DFT results

formula & symmetry & case & functional & remark & result & measured \\
\hline
TaN & P6$_3$/mmc & -4.5% biaxial strain in the (0001) plane, other dimensions held & DFT-r2SCAN & - & DOS within ~0.2 eV of E$_F$ 0.177 states/eV per atom; Fermi-surface average of v$_F$ 6.237 10⁵ m/s; elastic strain energy 130.4 meV per atom; average in-plane stress (σ$_{xx}$ + σ$_{yy}$)/2 (tensile > 0) -47.45 GPa & - \\
Ag$_3$NaS$_2$ & Fd$\bar{3}$m & - & DFT (LDA) & - & E$_{form}$ -0.38 eV per atom & - \\
fct PtFe & - & - & DFT (LDA) & - & DOS within ~0.2 eV of E$_F$ 0.711 states/eV per atom; Fermi-surface average of v$_F$ 4.662 10⁵ m/s; spin polarization near the Fermi level -18.08 %; maximum local spin moment 2.670 Bohr magnetons & ordered moment = 2.8 μB (for Fe, by neutron diffraction, on a bulk sample) \\
ScCuOSe & Pmm2 & - & MACE-MPA-0 (machine-learned potential) & - & E$_{form}$ -1.62 eV per atom & - \\
AuSbS$_2$ & C2/c & on the lattice of AgSbS2 & DFT-HSE06 & - & calculated band gap E$_g$ 1.61 eV & - \\
ZrHfCN & Pm & - & PET-OMat-S (machine-learned potential) & - & E$_{form}$ -1.44 eV per atom & - \\
ZrSi$_3$C$_2$Ge$_2$ & R3m & - & r2SCAN+rVV10 & - & DOS within ~0.2 eV of E$_F$ 0.343 states/eV per atom & - \\
Ga2Al3BN6 & P3m1 & - & DFT-HSE06 & - & calculated lowest direct band-gap energy E$_{dir}$ 4.022 eV & - \\
HfZrTiS6 & - & sheet & DFT-r2SCAN & - & directionally averaged hole effective mass (harmonic mean) 0.244 m_0 & - \\
CoNiSi & F-43m & on the lattice of PtNiSi & DFT-r2SCAN & - & DOS within ~0.2 eV of E$_F$ 1.039 states/eV per atom; Fermi-surface average of v$_F$ 3.158 10⁵ m/s; spin polarization near the Fermi level -58.60 %; maximum local spin moment 1.978 Bohr magnetons & - \\
ordered Na$_{0.5}$Li$_{0.5}$S & P3m1 & +1.5% biaxial strain in the (0001) plane & WC & - & m$_e$* 0.54 m_0 & - \\
InSc$_2$Y$_3$N$_6$ & P3m1 & +0.5% biaxial strain in the (0001) plane & DFT-PBE & - & volume 13.5 Å³/atom & - \\
BiLi$_2$AsF$_{12}$ & P$\bar{1}$ & +1% uniaxial strain along [001], other dimensions held & HSE06@PBE & - & calculated lowest direct band-gap energy E$_{dir}$ 4.894 eV & - \\
HfNbTi2O8 & Cmm2 & +3% shear strain between [100] and [001] & DFT-HSE06 & - & maximum local spin moment 0.544 Bohr magnetons & - \\
HfSnS$_4$ & - & sheet & rSCAN & - & EA 6.26 eV & - \\
SnTi$_2$BaO$_6$ & P4/mmm & - & SCAN & doubtful & m$_e$* 0.67 m_0 & - \\